First-principles data

Ba$_6$SbB$_3$S$_{12}$ [P2$_1$/c] by r2SCANh => formation energy -1.67 eV/atom
spinel mercury chromium selenide by r2SCANh => spin moment of Cr 3.00 μB; vs experimental value: ordered moment 3 μB (for Cr, 2 K, saturation magnetization per Cr ion)
CoSb$_3$ (cobalt triantimonide) [Im$\bar{3}$], at the r²SCAN equilibrium geometry by HISS => calculated band gap 0.88 eV; vs experimental value: band gap 0.03 eV (skutterudite, ultraviolet photoemission spectroscopy)
γ-copper iodide by vdW-DF2 => longitudinal speed of sound 3.00 km/s, transverse speed of sound 1.49 km/s, Debye temperature 156 K; vs experimental value: longitudinal speed of sound 2.797 km/s (zincblende, single crystal, 300 K, Hill average of single-crystal constants, ultrasonic pulse), Debye temperature 181 K (zincblende)